Calculated properties

Crystal, Symmetry, System, Functional, Remark, Result, lab value
orthorhombic ordered CuIn₀.₅Al₀.₅O₂, "Imm2, orthorhombic", "Ga incorporated on the In sublattice, 1 in 4", PBE0-1/3, -, theoretical widest gap near the Fermi level 4.255 eV; theoretical gap between filled and empty levels 4.255 eV, -
A15 Ti₃Au, -, -, WC, -, density of states within about 0.4 eV of the Fermi level 1.085 states/eV per atom, -
monoclinic C2 N2 Ni1 S2, "C2/m, monoclinic", -, HSEsol, -, largest spin moment on one atom 1.547 μB, "ordered moment 1.75 μB (for Ni, 1.5 K, neutron powder diffraction)"
BaAlBO3F2, P63/m, "neutral Al vacancy, 48-atom cell", r2SCAN+rVV10, -, net spin moment of the cell 3 μB; largest spin moment on one atom 0.561 μB, -
tetragonal CrAl₄ intermetallic, "I4/m, tetragonal", "(101) face, 12.1 Å film", GGA-PBEsol, -, density of states within about 0.2 eV of the Fermi level 0.550 states/eV per atom; spin polarisation near the Fermi level -8.99 %; largest spin moment on one atom 2.019 μB, -
monoclinic calcium metatantalate, "C2/m, monoclinic", "(010) face, 7.6 Å film", HSE, -, surface energy 0.97 J/m², -
orthorhombic CrRu₂ intermetallic, "Pnma, orthorhombic", "(100) face, 10.3 Å film", r²SCAN, -, surface energy 3.13 J/m², -
cubic RuCo₂Al intermetallic, "Fm3̄m, cubic", -, r²SCAN, -, elastic Debye temperature 505.3 K, -
tetragonal Mg₂Sc₂Co intermetallic, "I4/mmm, tetragonal", -, PET-OMat-S (machine-learned potential), -, volume 20.2 Å³ per atom, -
hexagonal Y₃PdZn₃Si₂ (yttrium palladium zinc silicide), "P6̄2m, hexagonal", "(101̄0) face, 5.9 Å film", r²SCAN, -, work function 3.09 eV, -
monoclinic barium orthotitanate, -, -, HSE, -, theoretical widest gap near the Fermi level 5.759 eV; theoretical gap between filled and empty levels 5.759 eV, -
rhombohedral LaYP₂ (lanthanum yttrium phosphide), "R3̄m, rhombohedral", "Se incorporated on the P sublattice, 12.5% Se", HSE, -, density of states within about 0.4 eV of the Fermi level 0.132 states/eV per atom, -
tetragonal NiPdAl₂Pb₂ intermetallic, "P4̄m2, tetragonal", -, PBEsol+DMFT, -, largest lasting moment of a d shell in the paramagnet 0.021 μB; largest instantaneous moment of a d shell 0.946 μB; mass enhancement of the quasiparticles 1.055, -
Ba3SiO5, I4/mcm, "Mo substituting for Si, 1 in 4", LDA, doubtful: it includes the strain energy of another functional's geometry, substitution energy 5.68 eV, -
A15 Ta₃Sn, -, "Cu incorporated on the Ta sublattice, 1 in 24", r2SCAN+SOC, -, density of states within about 0.4 eV of the Fermi level 0.785 states/eV per atom, -
tetragonal BaCuAs (barium copper arsenide), "I4₁md, tetragonal", "(100) face, 4.4 Å film", GGA-PBEsol, -, ionization potential 1.77 eV, -
monoclinic ZnAl₃ intermetallic, "C2/m, monoclinic", "(010) face, 5.6 Å film", LDA, doubtful: it includes the strain energy of another functional's geometry, surface energy 1.05 J/m², -
tetragonal Zr₂Pd₉Ge (zirconium palladium germanide), "P4/mmm, tetragonal", "neutral Zr on the Pd site (site 4 of 4), 24-atom cell", GGA-PBEsol, -, density of states within about 0.4 eV of the Fermi level 0.362 states/eV per atom, -
tetragonal As1 Ge1 Nb1, "P4/nmm, tetragonal", "(100) face, 8.9 Å film", HSE, -, theoretical band gap 0.00 eV, -
hexagonal Mg₃NiIn₃Ge₂ (magnesium nickel indium germanide), "P6̄2m, hexagonal", "(101̄0) face, 12.5 Å film", r2SCAN+rVV10, -, density of states within about 0.2 eV of the Fermi level 0.313 states/eV per atom, -
rhombohedral Ti₅Al₂N₃ (titanium aluminum nitride), "R3̄m, rhombohedral", "neutral Al on the N site (site 1 of 2), 40-atom cell", HSE, -, density of states within about 0.4 eV of the Fermi level 0.345 states/eV per atom, -
NbMoSn2S8, Pmm2, "neutral S vacancy (next to 1 Nb and 2 Sn), 24-atom cell, from the pure elements", LAK, doubtful: it includes the strain energy of another functional's geometry, defect formation energy -0.14 eV, -
tetragonal CrCo₄Ga₃ intermetallic, "P4/mmm, tetragonal", "neutral vacant Co site (8-fold site), 32-atom cell", GGA-PBEsol, -, density of states within about 0.4 eV of the Fermi level 0.726 states/eV per atom; spin polarisation near the Fermi level 40.02 %; net spin moment of the cell 13.8 μB; largest spin moment on one atom 1.422 μB, -
Mg6RhAg, I4/mmm, "neutral Rh-on-Mg antisite (13-fold site), 72-atom cell, from the pure elements", r2SCAN+D3(BJ), doubtful, defect formation energy 0.14 eV, -